Q: What does HSE06 give for GaVO4 in Cmmm?
A: The calculated band gap is 1.72 eV.

Task: estimate the PW91 result for lanthanum lutetium oxide (LaLuO₃) in P3m1 (remark: doubtful).
Answer: mean electron effective mass 1.21 m_e

Task: estimate the PBEsol result for Sc₂AlN₃ in P3̄m1.
Answer: volume 10.2 Å³/atom

Q: What does PBEsol give for Ti₂Nb₂CN₃ in Pmmm (+1% uniaxial strain along [010])?
A: The lattice constant a is 3.051 Å, the lattice constant b is 4.356 Å, the lattice constant c is 6.127 Å, the density is 6.843 g/cm³, the mean distance to the nearest neighbour is 2.152 Å and the shortest distance from C to its first shell of neighbours is 2.133 Å.

Q: What does r2SCAN give for Na₂TaNbO₆ in P4/mmm (remark: without LO-TO splitting)?
A: The highest zone-center phonon frequency is 896 cm-1.

Q: What does PET-OMat-S (machine-learned potential) give for rock-salt lanthanum antimonide in Fm3̄m (remark: without LO-TO splitting)?
A: The highest zone-center phonon frequency is 108 cm-1.

Q: What does r2SCAN give for MgCd₂CuS₄ in P3m1?
A: The formation energy is -0.81 eV/atom.

Task: estimate the GLLB-SC result for inverse spinel MgGa2O4 in Imma (-1.6% uniaxial strain along [010]).
Answer: mean electron effective mass 0.32 m_e

Q: What does PBEsol give for SnZrO3 in R3m (-0.5% biaxial strain in the (0001) plane)?
A: The static dielectric constant is 25.5.

Task: estimate the PET-OMat-S (machine-learned potential) result for FeNi₂O₄ in Fd3̄m.
Answer: volume 10.5 Å³/atom

Task: estimate the GFN1-xTB (tight binding) result for ordered In₀.₅Ga₀.₅N in Cm (+1% uniaxial strain along [010]).
Answer: energy relative to the unstrained cell 0.494 meV/atom and uniaxial stress, positive in tension 1.060 GPa

Task: estimate the LDA result for GeZn₅O₆ in P3m1.
Answer: mean electron effective mass 0.21 m_e

Q: What does PBE give for manganese aluminum boride MAB phase in Cmmm (+2.4% uniaxial strain along [100], other dimensions held)?
A: The density of states within about 0.2 eV of the Fermi level is 0.532 states/eV per atom, the spin polarisation near the Fermi level is 31.26 %, the largest spin moment on one atom is 0.435 μB and the uniaxial stress, positive in tension is 10.15 GPa.
Experimentally, unstrained Mn2AlB2 (Cmmm) has an ordered moment of 0.71 μB (for Mn, at 1.6 K, by neutron diffraction).

Task: estimate the PBEsol result for Nb₂HfN₃ in Immm (at 3 GPa).
Answer: volume 10.7 Å³/atom

Task: estimate the PBEsol result for Hf₂Ti₂VN₅ in C2/m (-1% biaxial strain in the (001) plane).
Answer: calculated band gap 0.00 eV

Q: What does AM05 give for ordered Ti₀.₅Zr₀.₅N in P4/mmm?
A: The volume is 10.7 Å³/atom.